DFT results

When EuRh2Ga (P63/mmc) is calculated with PBE+U, the net spin moment is 1.75 Bohr magnetons per atom.
When MoReSe4 (P-6m2, No. 187) is calculated with DFT-LDA (remark: doubtful: it includes the strain energy of another functional's geometry), the formation energy per atom is -0.41 eV/atom.
When LiNbO3-type lithium tantalate ((0001)-plane biaxial strain: +0.75%) is calculated with r2SCAN0, the calculated electronic band gap is 6.34 eV. In the lab, unstrained LiTaO3 (R3c) shows a band gap of 4.64 eV (optical absorption edge).
We ran GGA-PBEsol on Mg2HfNbO6 (P4/mmm, No. 123) (remark: without LO-TO splitting) and found that its ω_max(Γ) is 812 cm-1.
We ran LAK on Al2PAs (R3m, No. 160) (external pressure of 2 GPa) and found that its V/N is 21.6 Å^3/atom.
When Ti2NbCo2Al3 (Pmm2, No. 25) (uniaxially strained by -3.6% along [100]) is calculated with GGA-PBE, the D(E) averaged from about 0.2 eV below to about 0.2 eV above E_F is 0.912 states/eV per atom, the spin polarization near E_F is 10.28 %, the maximum local spin moment is 0.583 μ_B, the ΔE vs. the undeformed cell is 5.955 meV atom⁻¹ and the tension-positive uniaxial stress is -3.042 GPa.
When TaNbCN (P3m1) is calculated with SevenNet-l3i5 (machine-learned potential), the relative energy E_rel (reference: Imm2 ordering) is -0.226 meV atom⁻¹.
We ran DFT-LDA on B2 CoFe (Pm-3m, No. 221) (external pressure of 1.5 GPa) and found that its net spin moment is 2.13 Bohr magnetons per atom. Experiment gives Fe0.5Co0.5 (Pm-3m) at ambient pressure a saturation moment per atom of 2.42 μB (magnetization).
When NbMoCN (C2, No. 5) ((001)-plane biaxial strain: -1%) is calculated with rSCAN, the V/N is 10.5 Å^3/atom.
We ran GGA-PBE on Ca2SbPO6 (Fm-3m, No. 225) (remark: without LO-TO splitting) and found that its ω_max(Γ) is 766 cm-1.
We ran MACE-MPA-0 (machine-learned potential) on Sr3CdIrO6 (R-3c, No. 167) ((0001)-plane biaxial strain: +0.8%) and found that its V/N is 15.0 Å^3/atom.
We ran GGA-PBEsol on SrSnS2 (P21/c, No. 14) and found that its polycrystalline shear wave velocity is 2.085 km s⁻¹ and its Debye temperature (elastic) is 235.1 K.